Calculated properties

| Formula | Symmetry | System | Functional | E_f [eV atom⁻¹] | measured |
|---|---|---|---|---|---|
| In2CdAg2S5 | C2221, orthorhombic | - | r²SCAN | -0.62 | - |
| copper disulfide | Pnnm, orthorhombic | - | r²SCAN | -0.19 | - |
| Al6Pd | Cmcm, orthorhombic | - | r²SCAN | -0.18 | - |
| ScPdZn2 | Fm-3m | - | r²SCAN | -0.56 | - |
| Al2AgY | Cmcm, orthorhombic | - | r²SCAN | -0.43 | - |
| FeY2Ge4 | P21, monoclinic | - | r²SCAN | -0.60 | - |
| ZnNi2Ba | Pmma, orthorhombic | - | r²SCAN | -0.12 | - |
| GeSiO4 | I-4 | - | r²SCAN | -2.37 | - |
| chalcopyrite-type CuPN2 | - | no spin | r²SCAN | -0.27 | - |
| Co13Fe4Sm2 | C2/m, monoclinic | - | r²SCAN | -0.08 | - |
| ordered LaGa0.875Al0.125O3 | P-1, triclinic | - | HSE | -2.88 | - |
| AgYS2 | R3m, rhombohedral | - | HSE06+D3 | -1.53 | - |
| Co2SrO4 | P21/m, monoclinic | - | r²SCAN | -1.84 | - |
| Fe4Ta4Si7 | I4/mmm, tetragonal | - | r2SCAN+rVV10 | -0.50 | - |
| LiKO | Cmce, orthorhombic | - | PBE0 | -1.44 | - |
| Ta3Dy2Ge4 | Pnma, orthorhombic | - | r²SCAN | -0.73 | - |
| Rb2SiS3 | C2/m, monoclinic | - | r2SCAN+rVV10 | -1.32 | - |
| MnBO3 | C2/c | - | r²SCAN | -2.32 | - |
| BaC4O4 | I4/mcm | - | HSE | -1.22 | - |
| Pd9Ca2As3 | C2/c, monoclinic | - | revTPSS | -0.59 | - |
| B2 ZnY | - | - | GGA-PBEsol | -0.36 | formation enthalpy -89.79 kJ/mol (powder, 298 K, zinc vapour pressure by dew point) |
| Sc2CoSi2 | C2/m | - | r²SCAN | -0.82 | - |
| Ru16C | P-3m1, trigonal | no spin | r²SCAN | 0.10 | - |
| CdSrK2Sb2 | Pmc21, orthorhombic | - | r2SCAN+rVV10 | -0.79 | - |
| ZrAsTe | Immm, orthorhombic | - | HSE | -1.04 | - |
| GaZnY | P63/mmc, hexagonal | - | r²SCAN | -0.65 | - |
| Ni4Ca2Ge3P | P4mm, tetragonal | - | r²SCAN | -0.66 | - |
| Ag2BeSiSe4 | I-4 | - | r2SCAN+rVV10 | -0.47 | - |
| InZnPS | R3m, rhombohedral | - | r²SCAN | -0.61 | - |
| HfCu2Se3 | C2/m, monoclinic | - | r2SCAN+rVV10 | -0.85 | - |
| NaCuTe | P63/mmc | - | r2SCAN+rVV10 | -0.57 | - |
| In8Zr16ON7 | P-3m1, trigonal | no spin | r²SCAN | -1.26 | - |